Q: What does sX-LDA give for NiRhF6 (R-3) (+2.4% biaxial strain in the (0001) plane)?
A: The magnetic moment is 0.4 μB/atom.

Task: estimate the DD-RSH-CAM result for N (P42/mnm).
Answer: calculated band gap 14.8 eV
In experiments on N2 (Pa-3), the optical gap is 8.5 eV (film, 6 K, VUV absorption).

Q: What does rVV10 give for VWSe₃Te (P3m1)?
A: The lowest optical phonon at the zone centre (negative if imaginary) is 20.50 cm⁻¹.

Task: estimate the PET-OMat-S (machine-learned potential) result for Ta₂Ru₂PtCo₃ (C2/m).
Answer: shear modulus (Hill average) 124.1 GPa, Young's modulus (Hill average) 317.2 GPa, Poisson's ratio (Hill average) 0.278, longitudinal speed of sound in a polycrystal 5.344 km/s, transverse speed of sound in a polycrystal 2.965 km/s and elastic Debye temperature 410.3 K

Task: estimate the SevenNet-l3i5 (machine-learned potential) result for CdLaPt₂Al₂ (P3̄m1).
Answer: bulk modulus 100 GPa

Task: estimate the r²SCAN-L result for HfPdCuSi₂ (I4̄m2).
Answer: density of states within about 0.2 eV of the Fermi level 0.272 states/eV per atom

Q: What does vdW-DF3-opt1 give for InY₂Ag (P4/mmm)?
A: The bulk modulus is 71 GPa.

Q: What does DFT (r2SCAN) give for ZrHfRu₂ (Fm3̄m)?
A: The formation energy is -0.8 eV/atom.

Task: estimate the MS1 result for fluorite-type AuIn₂.
Answer: volume 23 Å³/atom
In experiments on AuIn2 (Fm-3m), the volume is 22.91 Å³/atom (diffraction).

Q: What does HISS give for MgCd₄Se₅ (R3m) (-1.2% biaxial strain parallel to (0001))?
A: The volume is 28 Å³/atom.

Task: estimate the DFT (r2SCAN) result for Mg₂ScSn (P4/mmm) (under 4 GPa pressure).
Answer: density of states within about 0.2 eV of the Fermi level 0.338 states/eV per atom and mean Fermi velocity 6.902 10⁵ m/s

Task: estimate the r²SCAN+D3(BJ) result for δ-GaSe (P63mc) (-1% uniaxial strain along [1-100]).
Answer: calculated smallest direct gap 1.571 eV
In experiments on GaSe (P63mc), the band gap is 2.3 eV (film, 3 layers, 77 K, scanning tunnelling spectroscopy).

Task: estimate the DFT (PBEsol) result for YLu₅Ru₄In₂ (I4/mmm).
Answer: bulk modulus 102 GPa

Q: What does vdW-DF-cx give for AlGa₄As₅ (R3m) (remark: doubtful: it includes the strain energy of another functional's geometry)?
A: The formation energy is -0.3 eV/atom.

Task: estimate the MN12-SX result for AuAg₂Zn (P4/mmm).
Answer: calculated band gap 0.0 eV

Task: estimate the r²SCAN+D3(BJ) result for beta-GaS (P63/mmc) (+0.75% uniaxial strain along [0001]) (remark: without LO-TO splitting).
Answer: highest zone-center phonon 369 cm-1
Experimentally, unstrained GaS (β, P63/mmc) has a highest zone-centre phonon of 360.7 cm⁻¹ (298 K, A1g mode, Raman).